DFT results

| compound | symmetry | system | expt. | method | remark | result |
|---|---|---|---|---|---|---|
| Sc2InN3 | I4/mmm | +2.25% biaxial strain in the (001) plane, other dimensions held | - | LDA | - | energy relative to the unstrained cell 16.31 meV/atom; mean in-plane stress, positive in tension 10.14 GPa |
| CuSc3P2Te2 | P-4m2 | - | - | HSE06 | - | computed band gap 1.37 eV |
| InN | - | - | volume 15.39 Å³/atom (diffraction) | BEEF-vdW | - | volume 16.3 Å³ per atom |
| TaNbN | P-3m1 | - | - | rVV10 | - | formation energy -0.82 eV per atom |
| CaAgCuSi2 | I-4m2 | at 3 GPa | - | r2SCAN | without LO-TO splitting | highest zone-center phonon frequency 459 cm⁻¹ |
| Sc3AlN4 | Cmmm | -1.5% biaxial strain in the (001) plane | - | M05-2X | - | computed band gap 4.04 eV |
| Ca2PtPd | P4/mmm | - | - | HSE06 | - | density of states within about 0.2 eV of the Fermi level 0.228 states/eV per atom; mean Fermi velocity 8.303 10⁵ m/s; shear modulus (Hill average) 26.39 GPa; Young's modulus (Hill average) 69.63 GPa; elastic constant C11 102.7 GPa; elastic constant C12 53.39 GPa |
| HgCd4Se5 | R3m | - | - | PBEsol | - | shear modulus (Hill average) 15.10 GPa; Young's modulus (Hill average) 41.28 GPa; elastic constant C11 77.10 GPa; elastic constant C12 41.89 GPa; elastic constant C13 36.96 GPa; elastic constant C33 81.08 GPa |
| CaMgGe | P4/nmm | - | - | r2SCAN | - | volume 23.6 Å³ per atom |
| ZrTi2Pd3Si3 | P3m1 | - | - | rSCAN | doubtful: it includes the strain energy of another functional's geometry | formation energy -0.73 eV per atom |
| CsLaTe2 | R3m | - | - | TM | - | computed band gap 1.69 eV |
| Heusler MnCo2Ge | - | at 2.5 GPa | - | PET-OMat-S (machine-learned potential) | - | lowest optical phonon at the zone centre (negative if imaginary) 219.2 cm⁻¹ |
| Hf2TiAlC4 | Pmmm | - | - | HSE06 | - | computed band gap 0.00 eV |
| BaSb2O6 | C2/m | - | - | PBEsol | doubtful | hole mass (harmonic mean over directions) 2.487 m_e |
| MgBi2O6 | P42/mnm | - | optical gap 1.8 eV (at an unstated temperature, on a degenerate n-type polycrystal) | r²SCAN+SOC | - | computed smallest direct gap 0.146 eV |
| SrCoGa | P4/nmm | - | - | MACE-MPA-0 (machine-learned potential) | - | shear modulus (Hill average) 16.55 GPa; Young's modulus (Hill average) 38.86 GPa; elastic constant C11 77.76 GPa; elastic constant C12 10.96 GPa; elastic constant C13 11.75 GPa; elastic constant C33 13.45 GPa |
| Ta5Mo | P4/mmm | - | - | PBEsol | - | lowest optical phonon at the zone centre (negative if imaginary) 52.34 cm⁻¹ |
| InBiSe | P21/m | - | - | r²SCAN+D3(BJ) | - | formation energy -0.39 eV per atom |
| SrCaPt3Zn | R3m | at 5 GPa | - | rMS-RPBEl | - | volume 18.5 Å³ per atom |
| MgCaO2 | R-3m | on the lattice of MgCdO2 | - | r2SCAN | - | mean distance to the nearest neighbour 2.200 Å; mean distance from the Ca site to its 6 nearest neighbours 2.316 Å |
| Ge2N2O | Cmc21 | - | - | PBEsol | - | computed smallest direct gap 2.919 eV |
| InGa5As6 | P3m1 | - | - | r2SCAN | - | density 5.337 g/cm³; mean distance to the nearest neighbour 2.462 Å; lattice constant a 4.058 Å; lattice constant c 19.92 Å; mean distance from the As site to its 4 nearest neighbours 2.488 Å |
| ordered ZnSiAs0.5P1.5 | C2 | - | - | r2SCAN | - | mean electronic relative permittivity 9.842; long-wavelength refractive index (mean over directions) 3.137 |
| Cd7S4Te3 | R3m | - | - | Stillinger-Weber (force field) | - | shear modulus (Hill average) 27.12 GPa; Young's modulus (Hill average) 68.89 GPa; elastic constant C11 84.34 GPa; elastic constant C12 30.73 GPa; elastic constant C13 30.64 GPa; elastic constant C33 98.18 GPa |